Simulation summary

| compound | symmetry | system | method | result | lab value |
|---|---|---|---|---|---|
| Nb2V3Ga | R-3m | - | DFT-r2SCAN | spin polarization P of the electric current (P < 0 for minority spin) 0.0 %; ħω_p (minimum over directions) 1.51 eV; largest plasma energy ħω_p along any direction 2.73 eV; ρλ product 21.0 10⁻¹⁶ Ω m²; best-axis ρλ product 16.2 10⁻¹⁶ Ω m²; worst-axis ρλ product 51.5 10⁻¹⁶ Ω m² | - |
| lanthanum aluminum germanide (LaAlGe) | I4₁md, no. 109 | - | DFT-r2SCAN | formation enthalpy -0.81 eV/atom | - |
| AgAsSe₂ | R3̄m, no. 166 | - | DFT-HSE06 | calculated VBM–CBM gap 0.39 eV | AgAsSe2 (rocksalt (B1), Fm-3m): band gap = 0.9 eV |
| BaPdPtO₄ | Pnma, no. 62 | temperature: 300 | Boltzmann equation in PET-MAD, on a structure that the potential relaxed and DFT didn't | mean LTC at 300 K (phonon Boltzmann equation, machine-learned force field) 9.20 W m-1 K-1; largest principal value of the lattice thermal conductivity tensor at 300 K (machine learning interatomic potential, phonon BTE) 16.96 W m-1 K-1; lowest directional lattice thermal conductivity at 300 K from the Boltzmann transport equation with a machine-learning interatomic potential 3.50 W m-1 K-1; max/min LTC anisotropy at 300 K (MLIP-BTE) 4.85; average lattice thermal conductivity without isotope scattering at 300 K from the Boltzmann transport equation with a machine-learned interatomic potential 9.43 W m-1 K-1; phonon ⟨Γ/ω⟩ at 300 K (MLIP, BTE) 0.8 % | - |
| Sb(SO₄)Cl | P2₁/m, no. 11 | - | DFT-r2SCAN | magnetic moment 0.00 μ_B/atom | - |
| ScPd₃Ag | Cmmm, no. 65 | - | phonons alone in r²SCAN, at 300 K | r2SCAN electron mean free path at 300 K 29.3 nm | - |
| KGe₂H | P6₃mc, no. 186 | - | DFT-r2SCAN | average volume per atom 21.9 A^3/atom | - |
| Hg₂As₃Cl | C2/c, no. 15 | - | r²SCAN, of the electrons alone, at long wavelengths | double refraction 0.370; refractive index (RI) 3.301 | - |
| Hg₂Sn₃F₁₄ | I4/m, no. 87 | - | DFT-r2SCAN | crystal density 5.09 g/cc; formation energy with respect to competing phases 32 meV atom⁻¹; cohesion energy 3.57 eV/atom | - |
| CaInGa | Pnma | - | DFT-r2SCAN | crystal density 5.16 g/cc; cohesion energy 2.97 eV/atom; density of states at the Fermi level 0.314 per eV per atom | - |
| ThCuSn | P-6m2 | - | DFT-PBEsol | magnetic moment 0.00 μ_B/atom | - |
| Zn₂AsPSe₆ | P31m, no. 157 | - | rev-vdW-DF2 | formation enthalpy -0.22 eV/atom | - |
| HfTi₂Os₃ | P4/mmm, no. 123 | - | DFT-r2SCAN | ρ(300 K) 5.1 uOhm cm | - |
| BiSbOS₂ | P2₁/m, no. 11 | - | r²SCAN+rVV10 | calculated VBM–CBM gap 0.47 eV | - |
| BaP₂O₅F₂ | C2, no. 5 | - | DFT-r2SCAN | crystal density 3.75 g/cc; formation energy with respect to competing phases 19 meV atom⁻¹; cohesion energy 5.30 eV/atom | - |
| LaYO₂I₂ | P4mm, no. 99 | temperature: 300 | r²SCAN+rVV10 | r2SCAN-BTE phonon thermal conductivity at 300 K, maximised over all directions 6.26 W m-1 K-1; κ_lat along the lowest-conductivity axis (T = 300 K, BTE, r²SCAN) 0.58 W m-1 K-1; anisotropy factor κ_lat(max)/κ_lat(min) at T = 300 K from the BTE with the r2SCAN meta-GGA 10.86; average LTC at 300 K excluding isotope scattering, from r2SCAN Boltzmann transport calculations 4.37 W m-1 K-1; ⟨Γ/ω⟩ (phonon BTE, r2SCAN, 300 K) 1.8 %; phonon mean free path at 50% cumulative lattice thermal conductivity at 300 K (BTE, r2SCAN) 14.2 nm | - |
| Nb₄C₃H | Pm3̄m, no. 221 | - | DFT-r2SCAN | formation enthalpy -0.54 eV/atom | - |
| BaNdO(BO₃) | R32, no. 155 | - | DFT-r2SCAN | crystal density 5.53 g/cc; formation energy with respect to competing phases 0 meV atom⁻¹ | - |
| silver nitrate (AgNO₃) | R3c, no. 161 | - | G0W0 with spin-orbit coupling | calculated VBM–CBM gap 4.34 eV | - |
| TlCuHgI₄ | I4̄, no. 82 | - | DFT-HSE06 | average volume per atom 41.3 A^3/atom | - |
| NiH | Fm-3m | - | PBEsol, Reuss's bound at 300 K | PBEsol Reuss bulk modulus KR at 300 K 196 GPa | bulk modulus = 191 GPa (gamma2, fcc metal lattice with octahedral H (rocksalt), powder, 300 K, x-ray diffraction equation of state) |
| RaThN2 | P63/mmc | - | DFT-r2SCAN | crystal density 9.86 g/cc; formation energy with respect to competing phases -42 meV atom⁻¹; cohesion energy 5.53 eV/atom | - |
| Lu₄SeS₄ | I4/m, no. 87 | - | DFT-r2SCAN | minimum plasma energy over polarizations 3.37 eV; solar absorption efficiency of a flat surface 54 %; daylight transmittance at a film thickness of 200 nm 13 % | - |
| ScTa₄C₅ | I4/m, no. 87 | - | DFT (LDA) | TD-DFT optical penetration depth δp at λ = 30.4 nm 5.9 nm; TD-DFT optical penetration depth δp at λ = 58.4 nm 6.8 nm; TD-DFT reflectivity R at λ = 30.4 nm 4.06 %; TD-DFT reflectivity R at λ = 58.4 nm 33.2 % | - |
| BaAlSn | P6̄m2, no. 187 | - | r²SCAN+rVV10 | formation enthalpy -0.58 eV/atom | - |
| TmHg₂Zn | Fm3̄m, no. 225 | - | DFT-r2SCAN | average volume per atom 20.7 A^3/atom | - |
| CrOsAs₄ | P2/m, no. 10 | - | DFT-HSE06 | calculated Eg^dir 0.57 eV | - |
| Mg₂Pd | I4/mcm, no. 140 | - | DFT-r2SCAN | formation enthalpy -0.52 eV/atom | - |
| Ga₃Al₂SiSb₄ | P1, no. 1 | - | DFT-r2SCAN | crystal density 4.66 g/cc; formation energy with respect to competing phases 132 meV atom⁻¹; cohesion energy 3.12 eV/atom; density of states at the Fermi level 0.37 per eV per atom | - |
| Ir2Pt2B | P3m1 | - | DFT-r2SCAN | average volume per atom 13.2 A^3/atom | - |
| sodium orthoantimonate (Na₃SbO₄) | P2/c, no. 13 | - | DFT-HSE06 | calculated Eg^dir 4.21 eV | - |
| SrZn | P6₃/mmc, no. 194 | - | DFT-r2SCAN | crystal density 4.03 g/cc; cohesion energy 1.81 eV/atom; density of states at the Fermi level 0.499 per eV per atom | - |